DFT results

Formula; Space group; System; Method; Volume per atom [A^3/atom]; experiment
Na2Fe3O6; P-1; -; r2SCAN meta-GGA; 11.3; -
tetragonal K2CrF6; I4/mmm; -; r²SCAN+rVV10; 14.4; -
orthorhombic Li2VF4; Imma; -; r²SCAN+U; 10.6; -
tetragonal Zr4CuHg3; I4/mmm; -; DFT (PBE); 20.5; -
orthorhombic Sr2Fe3As4; Ibam; -; r2SCAN meta-GGA; 21.3; -
tetragonal CuCdPS4; P-42c; -; r2SCAN meta-GGA; 22.0; -
Fe3O4; C2/m; -; r²SCAN+U; 10.8; Fe3O4 (Fd-3m): volume 10.57 Å³/atom (diffraction)
monoclinic Bi2Hf5S13; C2/m; -; r²SCAN+rVV10; 23.9; -
triclinic Ta3VO6; P-1; -; DFT (PBE); 13.3; -
LiTl2F3; Cmcm; -; HSEsol; 16.1; -
cubic Ta4ReOs3; Im-3m; -; DFT (PBE); 16.2; -
hexagonal LaCdPb; P-62m; -; r2SCAN meta-GGA; 29.5; -
Sr2LuSbO6; R-3; -; r2SCAN meta-GGA; 13.8; -
cubic BaPt2; Fd-3m; -; r2SCAN meta-GGA; 21.2; -
cubic LiMnNiSn; F-43m; -; r2SCAN meta-GGA; 14.2; -
orthorhombic La2PtH4O2; Fmmm; -; r2SCAN meta-GGA; 13.0; -
rhombohedral CuCoF6; R-3; -; HSE06 hybrid DFT; 10.9; -
tetragonal KAlSiS4; I-4; -; r2SCAN meta-GGA; 26.3; -
orthorhombic BaSrSn; Pnma; -; r2SCAN meta-GGA; 41.5; -
orthorhombic Ag2CuF4; Cmce; -; r2SCAN meta-GGA; 13.1; -
Ti3OS; Pnma; no spin; DFT (PBE); 12.6; -
trigonal Rb2Li3In3O7; P31m; -; r2SCAN meta-GGA; 13.3; -
orthorhombic RbW2OF5; F222; -; r²SCAN+rVV10; 14.4; -
trigonal TlSb2O6; P-31m; -; r2SCAN meta-GGA; 14.2; -
Cs2HgPdF6; I4/mmm; no spin; r2SCAN meta-GGA; 19.4; -
triclinic Li11Co6O16(O2); P1; -; r²SCAN+U; 8.2; -
tetragonal Hf2VCo5B2; P4/mbm; -; r2SCAN meta-GGA; 11.4; -
orthorhombic Eu2RhPt; Amm2; -; r2SCAN meta-GGA; 23.6; -
orthorhombic InI; Cmcm; -; r2SCAN meta-GGA; 37.8; volume 37.35 Å³/atom (diffraction)
tetragonal BiGaO3; P4mm; -; r2SCAN meta-GGA; 12.8; -
hexagonal Au3In2Bi; P6_3mc; -; r2SCAN meta-GGA; 23.6; -
orthorhombic Li5ScS4; P222_1; no spin; r2SCAN meta-GGA; 18.5; -